DFT results

* ordered Sr<sub>0.25</sub>Ca<sub>0.75</sub>Se<sub>2</sub> (#3): OFR2 alloy formation enthalpy from the C2/c parent compounds SrSe<sub>2</sub> and CaSe<sub>2</sub> 3.668 meV/atom
* Ga7P3As3Sb (R3m): r²SCANh calculated E<sub>gap</sub> 0.74 eV
* CsLiMgS<sub>2</sub> (#12): HISS calculated minimum vertical band gap 4.777 eV
* Zr<sub>2</sub>TaRh (#123): DFT-HSE06 lowest ω<sub>opt</sub>(Γ) (< 0 if imaginary) 115.7 1/cm
* ordered Ga<sub>0.6</sub>Al<sub>0.4</sub>As<sub>0.2</sub>Sb<sub>0.8</sub> (#44): DFT-r2SCAN (remark: without LO-TO splitting) highest optical phonon frequency at Γ 346 1/cm
* K2Li2ZrSe4 (C2/m): DFT-r2SCAN formation enthalpy -1.54 eV/atom
* HfPtGe (#62): DFT-PBEsol energy per atom referenced to the F-43m structure 20.79 meV/atom
* Zr<sub>2</sub>VCr (#166): DFT-PBEsol density 6.866 g/cm3, ⟨d<sub>NN</sub>⟩ 2.800 Å, cell length a 4.585 Å, unit cell dimension c 22.75 Å, ⟨d<sub>NN</sub>⟩ (Cr site, 8-fold coordination) 2.820 Å
* V<sub>4</sub>Ru<sub>6</sub>ZnIn (#139): DFT-PBEsol B<sub>0</sub> 237 GPa
* BaCa2P2 (P-3m1): ωB97X calculated minimum vertical band gap 6.707 eV
* ScHBrI (P63mc), on the lattice of YHBrI: HSE06+D3 (remark: without LO-TO splitting) highest optical phonon frequency at Γ 901 1/cm
* Cs<sub>2</sub>PdTe<sub>2</sub> (#71): DFT-PBEsol hole eff. mass (directional harmonic avg.) 0.624 m0
* ordered Ga<sub>0.5</sub>Al<sub>0.5</sub>As<sub>0.5</sub>Sb<sub>0.5</sub> (#25): DFT-r2SCAN cell length a 4.184 Å, lattice parameter b 4.189 Å, unit cell dimension c 5.918 Å, density 4.696 g/cm3, ⟨d<sub>NN</sub>⟩ 2.530 Å, distance from arsenic to the closest atom in its first coordination shell 2.494 Å
* Ca<sub>4</sub>Bi<sub>6</sub>O<sub>13</sub> (#38), at 10 GPa: DFT-PBEsol calculated E<sub>gap</sub> 1.70 eV; vs measured: Ca4Bi6O13 (Amm2) at ambient pressure: band gap 2.82 eV (powder, diffuse reflectance)
* AgCaScF<sub>6</sub> (#143): PET-MAD-S 1.6 (machine-learned potential) cell volume per atom 11.6 Å³/atom
* La2AgCuSi2 (P-6m2): DFT-PBEsol B<sub>0</sub> 86 GPa
* Na2AcYS4 (P2/m): PET-MAD-S 1.6 (machine-learned potential) Voigt–Reuss–Hill shear modulus 27.38 GPa, Hill-averaged Young's modulus 68.06 GPa, Voigt-Reuss-Hill Poisson ratio ν<sub>VRH</sub> 0.243, longitudinal wave velocity of the polycrystalline aggregate 4.440 km s⁻¹, v<sub>t</sub> (polycrystal) 2.588 km s⁻¹, elastic-constant Debye temperature T<sub>D</sub> 292.7 K
* CdZn<sub>2</sub>S<sub>3</sub> (#9): DFT-PBEsol (remark: without LO-TO splitting) highest optical phonon frequency at Γ 329 1/cm
* Ba<sub>4</sub>BiTe<sub>2</sub>I (#139): DFT-PBEsol formation enthalpy -1.60 eV/atom
* BaSr5Si2O10 (Fmm2), -2.4% biaxial strain in the (001) plane: DFT-r2SCAN static relative permittivity 17.8
* ordered In<sub>0.75</sub>Al<sub>0.25</sub>N (#215): PET-MAD-S 1.6 (machine-learned potential) cell volume per atom 14.1 Å³/atom
* ScAlIn (#216): r²SCAN+rVV10 formation enthalpy -0.20 eV/atom
* HfCoGe<sub>2</sub> (#129), under biaxial strain of +3% in the (110) plane: DFT-PBEsol lowest ω<sub>opt</sub>(Γ) (< 0 if imaginary) 86.37 1/cm
* V<sub>6</sub>AlZn (#38), constrained to the V<sub>6</sub>AlSn lattice: DFT-PBEsol DOS within ~0.2 eV of E<sub>F</sub> 1.004 states/eV per atom
* rubidium actinium bismuth sulfide Rb₂AcBiS₄ (P2/m, #10): DFT-r2SCAN calculated minimum vertical band gap 2.447 eV
* TiRh<sub>2</sub>In (#123): DFT (LDA) cell volume per atom 15.0 Å³/atom
* silicon ditelluride (#72), under biaxial strain of -0.75% in the (001) plane: r²SCAN+D3(BJ) E<sub>strained</sub> − E<sub>unstrained</sub> 0.324 meV/atom, average in-plane stress (tensile positive) -0.200 GPa
* TaCo<sub>2</sub>Al<sub>3</sub> (#123): DFT-r2SCAN cell volume per atom 13.0 Å³/atom
* Nb<sub>4</sub>Ru<sub>3</sub>Al (#123): DFT-PBEsol C33 261.7 GPa, C44 66.91 GPa, Voigt-Reuss-Hill Poisson ratio ν<sub>VRH</sub> 0.362, longitudinal wave velocity of the polycrystalline aggregate 5.498 km s⁻¹, v<sub>t</sub> (polycrystal) 2.556 km s⁻¹, elastic-constant Debye temperature T<sub>D</sub> 341.4 K
* thortveitite-type cobalt(II) pyroarsenate: DFT-r2SCAN largest on-site spin moment 2.667 Bohr magnetons
* MnP-type PdSi (Pnma), -1.2% biaxial strain in the (100) plane: r²SCAN-L DOS within ~0.2 eV of E<sub>F</sub> 0.288 states/eV per atom, average in-plane stress (tensile positive) -2.684 GPa
* ordered Hg<sub>0.6</sub>Zn<sub>0.4</sub>Te (#119), uniaxially strained by +1.2% along [001]: PET-OMAD-S+D3(BJ) (machine-learned potential) cell volume per atom 30.7 Å³/atom